Simulation summary

rMS-RPBEl gives Al6Mg2N (Fm-3m) a calculated band gap of 0.00 eV.
HSE06 predicts that MgBeGe2As4 (I-42m) has a calculated band gap of 0.45 eV.
rev-vdW-DF2 predicts that gamma-indium(II) selenide (R3m) has a calculated band gap of 0.15 eV. As measured, InSe (R3m) has a band gap of 1.32 eV (rhombohedral, indirect).
r2SCAN gives PtCo3Fe3Mn (Pmm2) a calculated band gap of 0.00 eV.
HSE06 predicts that Pb5SSe4 (C2/m) (+1% biaxial strain in the (001) plane) has a calculated band gap of 0.74 eV.
PBEsol predicts that SnInCsF6 (P312) has a calculated band gap of 3.23 eV.
CAM-B3LYP predicts that Zn4HgSeTe4 (Cm) (6 GPa) has a calculated band gap of 4.64 eV.
TM gives Rh3Fe (P6_3/mmc) (fixed NbRh3 cell) a calculated band gap of 0.00 eV.
r2SCAN gives W2GeSi3 (Cm) a calculated band gap of 0.00 eV.
PBEsol gives Gd2CN2O2 (P-3m1) a calculated band gap of 2.79 eV.
HSE06 gives CoIrLu2 (P4/mmm) a calculated band gap of 0.00 eV.
LDA predicts that Al4Ba (I4/mmm) (biaxially strained by -1.5% in the (001) plane) has a calculated band gap of 0.00 eV.
GW (G₀W₀@HSE06) gives YSc4GaN6 (P3m1) (on the lattice of YSc4InN6) a calculated band gap of 1.42 eV.
AM05+SOC predicts that B2 AlIr has a calculated band gap of 0.00 eV.
rVV10 gives C16H11BrO (P2_1/c) (1 GPa) a calculated band gap of 1.74 eV.
r2SCANh+SOC predicts that Al2B4As3PSb2 (Cm) (under uniaxial strain of -3% in the [010] direction) has a calculated band gap of 0.70 eV.
r2SCAN+rVV10 gives WRuCu (I4mm) (+2% biaxial strain in the (110) plane) a calculated band gap of 0.00 eV.
HSE03 predicts that Cu3Au5 (I4mm) (2 GPa) has a calculated band gap of 0.00 eV.
PBEsol gives Ga3AlO6 (R3) (biaxially strained by +1% in the (0001) plane) a calculated band gap of 3.12 eV. As measured, Al0.5Ga1.5O3 (alloy, monoclinic beta, C2/m) has a band gap of 5.15 eV (film, XPS energy loss onset).
HSE06 predicts that manganese(II) selenide (P-3m1) (biaxially strained by -1% in the (0001) plane) has a calculated band gap of 2.74 eV. In the lab, unstrained MnSe (NaCl type, Fm-3m) shows a band gap of 2.5 eV.
HSE06 predicts that Ca2Ga2O5 (Ima2) (-1.2% uniaxial strain along [010]) has a calculated band gap of 4.04 eV.
HSE06+D3(BJ) gives InCuSb (I4mm) a calculated band gap of 0.00 eV.
HSE06 predicts that IrTaTi2 (P4_2/mmc) has a calculated band gap of 0.00 eV.
r2SCAN0 gives Sc4Bi4Se8TeS3 (Pm) (fixed Bi4As4Se8TeS3 cell) a calculated band gap of 2.03 eV.